DFT results

Compound & Symmetry & Case & Functional & Atomic volume [Å³ per atom] & expt. \\
\hline
D022 tantalum trialuminide & I4/mmm & uniaxial strain ∥ [110]: +1% & EAM (force field) & 16.9 & unstrained TaAl3 (I4/mmm): volume = 15.75 Å³/atom (293 K, diffraction) \\
SrAl2HfO6 & P4/mmm & external pressure of 15 GPa & DFT-PBEsol & 9.3 & - \\
MgBe2N2 & P-3m1 & - & PET-MAD-S 1.6 (machine-learned potential) & 7.6 & volume = 7.70 Å³/atom (diffraction) \\
ZnSiSb2 & P3m1 & - & DFT-PBE & 28.6 & - \\
ordered CdS0.5Se0.5 & P3m1 & uniaxial strain ∥ [0001]: -0.75% & Stillinger-Weber (force field) & 26.1 & - \\
hcp silver & P6_3/mmc & biaxially strained by -2% in the (0001) plane & DFT (r2SCAN) & 17.0 & unstrained Ag (P63/mmc): volume = 17.81 Å³/atom (diffraction) \\
PbCdTe2 & R-3m & uniaxial strain ∥ [0001]: +2.4% & PET-MAD-S 1.6 (machine-learned potential) & 31.7 & - \\
titanium tetrachloride (TiCl4) & P2/c & - & PBE+D3(BJ) & 24.8 & TiCl4 (P21/c): volume = 29.62 Å³/atom (150 K, diffraction) \\
NbMo2N3 & P-3m1 & - & MACE-MPA-0 (machine-learned potential) & 10.3 & - \\
ordered In0.5Ga1.5O3 & R3 & - & GFN1-xTB (tight binding) & 11.1 & - \\
ordered Mg0.75Zn0.25O & Imm2 & uniaxial strain ∥ [100]: -2% & MACE-MPA-0 (machine-learned potential) & 11.3 & - \\
In2GaAlN4 & Fmm2 & - & PET-OMat-S (machine-learned potential) & 13.5 & - \\